First-principles data

r2SCAN gives Ir2O8TiW (Cmm2, no. 35) ((100) biaxial strain, ε_∥ = +1%, ε_⊥ = 0) an elastic strain energy of 3.860 meV/atom and an avg. in-plane stress (+ = tension) of 5.944 GPa.
HSE06 predicts that Co2Nb (P6_3/mmc, no. 194) ((10-10) biaxial strain, ε = -1.5%) has a magnetization M of 1.5 μB per atom.
Experimentally, AgGaS2 (I-42d) has a volume of 21.15 Å³/atom (diffraction). PBEsol predicts that AgGaS2 (R-3m, no. 166) has an average volume per atom of 17 Å^3/atom.
PBEsol predicts that Ba2PdRhSn4 (Amm2, no. 38) ((100) biaxial strain, ε = -3%) has an elastic strain energy of 11.68 meV/atom and an avg. in-plane stress (+ = tension) of -2.407 GPa.
PBEsol gives Cr2NbO8Ti (C222, no. 21) (at 4.5 GPa) a magnetization M of 0.4 μB per atom.
GFN1-xTB (tight binding) predicts that ordered Al0.8Ga0.2P0.6As0.4 (Cm, no. 8) has an average volume per atom of 22 Å^3/atom.
Experimentally, AlCo2Ti (Fm-3m) has a formation enthalpy of -220 kJ/mol (powder, 298 K, high-temperature direct synthesis calorimetry). TM gives Heusler AlCo2Ti an E_form of -0.6 eV per atom.
r2SCAN gives TiV2Cr (Immm) an incompressibility of 179 GPa.
mTASK predicts that Mn3Sn2 (Pnma, no. 62) ((001) biaxial strain, ε_∥ = -2.25%, ε_⊥ = 0) has a magnetization M of 2.1 μB per atom.
PET-OMat-S (machine-learned potential) gives NbPt6Zn (Amm2, no. 38) an E_form of -0.6 eV per atom.
PBEsol predicts that Al3FeMn2 (P4/mmm, no. 123) ((001) biaxial strain, ε = +2%) has an electronic DOS in a window of about ±0.4 eV centered on the Fermi energy of 0.912 states/eV per atom, a maximum spin magnetic moment on a single atom of 2.080 μ_B, an E_MAE (easy axis > 0) of 0.072 meV/atom, a uniaxial magnetocrystalline anisotropy constant K_u (positive for easy axis) of 0.935 MJ/m³, a local orbital moment on the most magnetic species of 0.044 μ_B and an avg. in-plane stress (+ = tension) of 4.013 GPa.
HSE12s gives AuNb8 (I4/mmm, no. 139) an electronic DOS in a window of about ±0.2 eV centered on the Fermi energy of 0.754 states/eV per atom.
optPBE-vdW gives Co5MoRuW (C2, no. 5) (uniaxially strained by -0.8% along [010]) an electronic DOS in a window of about ±0.4 eV centered on the Fermi energy of 0.918 states/eV per atom.
PBEsol+DMFT gives Bi3CrS2Se6 (C2/m, no. 12) a max. long-lived d moment (PM state) of 2.838 μ_B and a largest instantaneous d-shell magnetic moment of 3.170 μ_B.
optB88-vdW gives Mn2P2Sc (I4/mmm, no. 139) (remark: doubtful: it includes the strain energy of another functional's geometry) an E_form of -0.9 eV per atom.
As measured, O4SiZn2 (willemite, R-3) at ambient pressure has a band gap of 5.4 eV. HSE06 gives O4SiZn2 phase II (at 2.5 GPa) a calculated E_g of 4.7 eV.